Simulation summary

GW (G0W0@PBE) run on Sc2S2Se (space group No. 119), under 6 GPa pressure (remark: doubtful: the step to a band edge, which was taken from another method's bands, may not hold here) finished: computed direct gap Eg,dir = 1.277 eV
GW (G0W0@PBEsol) run on NaCl-type KBr finished: computed direct gap Eg,dir = 7.044 eV [experiment: band gap 7.5 eV (NaCl structure, approximate value)]
DFT (r2SCAN) run on Sc5InN6 (space group No. 10) finished: computed direct gap Eg,dir = 0.950 eV
DFT (r2SCAN) run on matlockite-type BaFCl, (001) biaxial strain, ε = +0.8% finished: computed direct gap Eg,dir = 6.033 eV
DFT (LDA) run on double perovskite Ba2YTaO6 (space group No. 225) finished: computed direct gap Eg,dir = 3.390 eV [experiment: band gap 4.6 eV (powder, diffuse reflectance)]
PBE0 run on PbSnSe2 (space group Pmm2) (remark: doubtful) finished: computed direct gap Eg,dir = 0.998 eV
HSE03 run on orthorhombic TlCl finished: computed direct gap Eg,dir = 3.220 eV [experiment: TlCl (Pm-3m): smallest direct gap 3.42 eV]
DFT-PBEsol run on Na3BS3 (space group C2/c), +4.5% shear strain between [001] and [010] finished: computed direct gap Eg,dir = 2.617 eV
DFT (LDA) run on CdInAlO4 (space group No. 74), under biaxial strain of +4.5% in the (001) plane, other dimensions fixed finished: computed direct gap Eg,dir = 0.850 eV
SCAN run on Ba4HfO6 (space group No. 167) finished: computed direct gap Eg,dir = 3.436 eV
DFT-PBEsol run on Sc3InN4 (space group No. 166), under 5 GPa pressure finished: computed direct gap Eg,dir = 1.565 eV
HSEsol run on Ti8O13 (space group No. 148) finished: computed direct gap Eg,dir = 0.632 eV
rev-vdW-DF2 run on HfZr2TiO8 (space group No. 21), uniaxial strain ∥ [100]: -3% finished: computed direct gap Eg,dir = 2.975 eV
DFT (LDA) run on 3R-MoSe2 (space group No. 160), under biaxial strain of +1% in the (0001) plane, other dimensions fixed finished: computed direct gap Eg,dir = 1.388 eV [experiment: unstrained MoSe2 (P63/mmc): smallest direct gap 1.42 eV (bulk)]
GLLB-SC run on Al3InP4 (space group No. 215) finished: computed direct gap Eg,dir = 2.961 eV
PBE0@PBE run on MgZn5O6 (space group No. 115), uniaxial strain ∥ [100]: -1.5% finished: computed direct gap Eg,dir = 3.360 eV
PBE0 run on SnSiO4 (space group I-4) finished: computed direct gap Eg,dir = 6.104 eV
DFT-PBEsol run on Sr2HfSnO6 (space group P4/m) finished: computed direct gap Eg,dir = 3.946 eV
hybrid DFT (HSE06) run on NaCl-type BaSe, (001) biaxial strain, ε = +1.6% finished: computed direct gap Eg,dir = 3.226 eV [experiment: unstrained BaSe (NaCl structure, Fm-3m): smallest direct gap 3.66 eV (2 K, at X)]
DFT (LDA) run on Ba2PbSnO6 (space group No. 87), under 6 GPa pressure finished: computed direct gap Eg,dir = 0.525 eV
GW (G0W0@PBEsol) run on BN (space group No. 187), under biaxial strain of +2% in the (0001) plane, other dimensions fixed finished: computed direct gap Eg,dir = 5.882 eV [experiment: BN (hexagonal layered, P63/mmc): smallest direct gap 6.36 eV (film, 300 K, photocurrent excitation spectroscopy)]
PBE+D3(BJ) run on B2 CsH finished: computed direct gap Eg,dir = 2.777 eV [experiment: CsH (Fm-3m): band gap 4.4 eV (at zero pressure)]
HSE03 run on hexagonal GeSb4Te7 (space group P-3m1), -2.4% biaxial strain in the (0001) plane finished: computed direct gap Eg,dir = 0.513 eV
PBE+D3(BJ) run on GaAlN2O8 (space group No. 5), (001) biaxial strain, ε = -1.6% finished: computed direct gap Eg,dir = 4.350 eV
DFT-PBE run on MgCdZn3O5 (space group No. 160), under biaxial strain of +3% in the (10-10) plane, other dimensions fixed finished: computed direct gap Eg,dir = 0.424 eV
HSE06@PBE run on Zn3SO2 (space group No. 36), (001) biaxial strain, ε = +1% finished: computed direct gap Eg,dir = 2.621 eV
DFT-PBEsol run on Na2FeO3 (space group No. 36), (001) biaxial strain, ε = +0.5% finished: computed direct gap Eg,dir = 0.269 eV
hybrid DFT (HSE06) run on In3AlP3As (space group No. 156) finished: computed direct gap Eg,dir = 1.412 eV
HSE06@PBE run on SnGe2Si3N8 (space group No. 6) finished: computed direct gap Eg,dir = 3.733 eV
TASK run on β-ZnP2 (space group P21/c) finished: computed direct gap Eg,dir = 1.344 eV [experiment: band gap 1.6 eV (beta, monoclinic, exciton optical spectroscopy)]
HSE06@PBE run on high quartz (SiO2), uniaxial strain ∥ [1-100]: -3% finished: computed direct gap Eg,dir = 7.567 eV [experiment: unstrained SiO2 (P42/mnm): optical gap 8.75 eV (single crystal, 290 K, optical absorption threshold)]
hybrid DFT (HSE06) run on Rb2HfClI5 (space group No. 107), under 2 GPa pressure finished: computed direct gap Eg,dir = 2.697 eV